First-principles data

According to optB86b-vdW, In$_{4}$GeS$_{3}$ [I4/mmm] (+2% strain applied along the [100] axis) has a calculated electronic band gap of 0.00 eV. According to DFT-HSE06, Fe$_{2}$PtPd [P4/mmm] (+2.4% biaxial strain in (001), no Poisson relaxation) has a calculated electronic band gap of 0.00 eV. At the DD-RSH-CAM level, chalcopyrite silver indium ditelluride shows a calculated electronic band gap of 1.09 eV. Experiment gives AgInTe2 (I-42d) a band gap of 0.95 eV (chalcopyrite). According to DFT-HSE06, WVCSi [Pmm2] has a calculated electronic band gap of 0.00 eV. According to mBJ, HgPb3Se3Te [R3m] (at 6 GPa) has a calculated electronic band gap of 0.37 eV. At the DFT-HSE06 level, ordered InP$_{0.4}$As$_{0.6}$ [Cm] shows a calculated electronic band gap of 0.76 eV. When InP0.4As0.6 (alloy, F-43m) is measured, the band gap is 0.79 eV (film, 77 K, photoluminescence). According to AM05, VRuCoSi3 [R3m] has a calculated electronic band gap of 0.00 eV. According to DFT-PBEsol, MgPb$_{3}$Sn$_{2}$S$_{6}$ [P3m1] has a calculated electronic band gap of 0.00 eV. According to MN15-L, silicon(IV) oxide (SiO$_{2}$) [Pnma] has a calculated electronic band gap of 5.56 eV. Measurements on SiO2 (phase not stated) find a band gap of 9.0 eV (indirect). According to DFT-HSE06, Rb$_{4}$K$_{2}$Au$_{4}$BrCl [Imm2] has a calculated electronic band gap of 0.93 eV. At the DFT-HSE06 level, Zr$_{3}$Sn [Cmcm] shows a calculated electronic band gap of 0.00 eV. Measurements on Zr3Sn (A15, Pm-3n) find a band gap of 0 eV (a metal, no gap). At the r²SCAN0 level, Ga$_{2}$SbBi [P$\bar{4}$m2] shows a calculated electronic band gap of 0.45 eV.